ordered PdGe0.5Si0.5 (space group No. 26), +5.4% shear strain between [001] and [100]
functional: GGA-PBEsol
electronic density of states near the Fermi level (within about 0.2 eV): 0.287 states/eV per atom
energy difference ΔE with respect to the unstrained lattice: 11.61 meV atom⁻¹
shearing stress: 4.500 GPa

chromium vanadate (space group No. 65)
functional: GGA-PBE
magnetic moment: 0.50 μB per atom

ordered In0.5Al0.5As0.5Sb0.5 (space group No. 25), on the lattice of InGaAsSb
functional: GGA-PBE
K_0: 47 GPa

NiPdCoFe3 (space group No. 38)
functional: GGA-PBE
magnetic moment: 1.76 μB per atom

ZnGeO2 (space group No. 12), at 6 GPa
functional: rev-vdW-DF2
average volume per atom: 11.3 Å3/atom

AlRu2Nb (space group No. 123)
functional: GGA-PBE
cell length a: 3.114 Å
c: 6.099 Å
density ρ: 9.040 g/cc
mean distance to the closest neighbouring atom: 2.669 Å
minimum distance from Nb to its nearest neighbors: 2.698 Å
largest Nb–ligand distance in the first coordination shell: 2.698 Å

CoY2AsO7 (space group No. 74)
functional: PBE+U
magnetic moment: 0.00 μB per atom

AlGa2N3 (space group No. 119)
functional: PET-OMat-S+D3(BJ) (machine-learned potential)
average volume per atom: 11.1 Å3/atom

V6PN2 (space group No. 162), +2.25% shear strain between [11-20] and [1-100]
functional: GGA-PBE
calculated bandgap: 0.00 eV

carbon (space group No. 206)
functional: WC
average volume per atom: 5.5 Å3/atom
experimental value: C (Fd-3m): volume 5.67 Å³/atom (323 K, diffraction)

wurtzite InAs (space group P63mc)
functional: GGA-PBE
remark: doubtful
arithmetic mean of the Voigt and Reuss shear moduli: 22.74 GPa
E_VRH: 58.99 GPa
elastic modulus C11: 80.42 GPa
elastic modulus C12: 38.63 GPa
elastic modulus C13: 25.15 GPa
elastic modulus C33: 97.40 GPa
experimental value: InAs (F-43m): shear modulus 29.5 GPa (isotropic average of measured elastic constants), Young's modulus 74 GPa

Mo4W2TaTi (space group No. 123)
functional: GGA-PBEsol
electronic density of states near the Fermi level (within about 0.2 eV): 0.573 states/eV per atom
arithmetic mean of the Voigt and Reuss shear moduli: 113.1 GPa
E_VRH: 296.7 GPa
elastic modulus C11: 402.1 GPa
elastic modulus C12: 214.8 GPa
elastic modulus C13: 170.8 GPa